First-principles data

compound; space group; case; experimental value; method; remark; result
Hg2 S2 Se1 Te1 Zn2; Pm, No. 6; -1% (001) biaxial strain; -; PBE; -; volume 26.4 Å³ per atom
B1 In2 P3; P3m1, No. 156; -; -; MACE-MPA-0 (machine-learned potential); -; lowest optical phonon at the zone centre (negative if imaginary) 33.39 cm⁻¹
1T-titanium diselenide; -; -2.4% (0001) biaxial strain; unstrained TiSe2 (P-3m1): volume 21.60 Å³/atom (diffraction); LDA; -; volume 19.5 Å³ per atom
TiW2NbO8; Pmmm; +2% uniaxial strain along [010]; -; r²SCAN; -; volume 11.3 Å³ per atom
copper; Fm3̄m, No. 225; -; shear modulus 46 GPa (298 K, annealed), Young's modulus 117 GPa (hard temper), C11 168.4 GPa (single crystal, 300 K, adiabatic), C12 122.5 GPa (fcc); PBEsol; -; "density of states within about 0.2 eV of the Fermi level 0.298 states/eV per atom; mean Fermi velocity 10.87 10⁵ m/s; shear modulus (Hill average) 61.57 GPa; Young's modulus (Hill average) 164.8 GPa; elastic constant C11 212.0 GPa; elastic constant C12 149.1 GPa"
S1 Se2 Sn3; P3̄m1, No. 164; in the Pb₃SSe₂ lattice; -; r2SCAN+rVV10; -; density of states within about 0.2 eV of the Fermi level 0.344 states/eV per atom
Nd2 S2 Te1; P3̄m1, No. 164; -; -; PBE; -; largest spin moment on one atom 2.902 μB
Ag2 Cs1 Sb1 Te4; I4̄2m, No. 121; -; -; PET-OMAD-S (machine-learned potential); -; volume 35.6 Å³ per atom
Br2 Cl2 Ga1 K1; C2/m, No. 12; -; -; HSE06@PBE; -; calculated smallest direct gap 2.814 eV
ordered In₀.₈Ga₀.₂P; Imm2, No. 44; -1.2% axial strain in the [001] direction; -; PBEsol; -; mean electron effective mass 0.06 electron masses
O6 Pb2 Ru1 Sn1; P4/mmm, No. 123; -; -; PBEsol; doubtful; "density of states within about 0.2 eV of the Fermi level 0.357 states/eV per atom; largest spin moment on one atom 0.788 μB"
TiO2; Pca21; at 7.5 GPa; -; LDA; -; enthalpy relative to the P21/c structure 33.39 meV/atom
C4 Ge1 Si4 Sn1; Imm2, No. 44; +3% (001) biaxial strain; -; r²SCAN; doubtful: the k-mesh, or the interpolation on it, may be too coarse; density of states within about 0.2 eV of the Fermi level 0.127 states/eV per atom
antiperovskite Y₃InC; -; -1.2% (110) biaxial strain; -; r²SCAN; -; calculated band gap 0.00 eV
Bi1 Cl6 Na1 Rb2; P4/mmm, No. 123; (001) plane strained biaxially by +2%, remaining dimensions unchanged; -; PBE; -; calculated smallest direct gap 1.615 eV
Ge2Ti2Te5; P-3m1; +2% uniaxial strain along [11-20], other dimensions held; -; rev-vdW-DF2; -; "density of states within about 0.2 eV of the Fermi level 0.764 states/eV per atom; energy relative to the unstrained cell 2.378 meV/atom; uniaxial stress, positive in tension 1.523 GPa"
TiMoSe2Te2; P-6m2; -0.8% biaxial strain in the (0001) plane; -; LDA; -; density of states within about 0.2 eV of the Fermi level 0.577 states/eV per atom
As1 Li1 Se2; C2/m, No. 12; initialized in the P1̄ phase; -; PBEsol; -; elastic Debye temperature 240.1 K
Br1 Ta2; C2/m, No. 12; -; -; PET-MAD-S 1.6 (machine-learned potential); without LO-TO splitting; highest zone-center phonon frequency 197 cm⁻¹
La2Pd4Ga3Al3; P6/mmm; +2% biaxial strain in the (10-10) plane, other dimensions held; -; PBEsol; -; "density of states within about 0.4 eV of the Fermi level 0.442 states/eV per atom; energy relative to the unstrained cell 11.41 meV/atom; mean in-plane stress, positive in tension 4.923 GPa"
Ag3Sb; Pmm2; -; volume 18.93 Å³/atom (diffraction); r²SCAN; -; volume 19.7 Å³ per atom
B20 MnSi; P213; -; ordered moment 0.4 μB (cubic B20, for Mn, 0 K); rev-vdW-DF2; -; "density of states within about 0.2 eV of the Fermi level 0.693 states/eV per atom; spin polarisation near the Fermi level -39.60 %; largest spin moment on one atom 0.966 μB"
rutile-type iridium oxide; -; -; -; PET-OMAD-S (machine-learned potential); -; "elastic constant C44 113.7 GPa; Poisson's ratio (Hill average) 0.343"
As1 Br1 Zn2; R3̄m, No. 166; -; -; MACE-MPA-0 (machine-learned potential); -; "elastic constant C11 68.06 GPa; elastic constant C12 44.07 GPa; elastic constant C13 32.02 GPa; elastic constant C33 79.29 GPa; elastic constant C44 -2.54 GPa"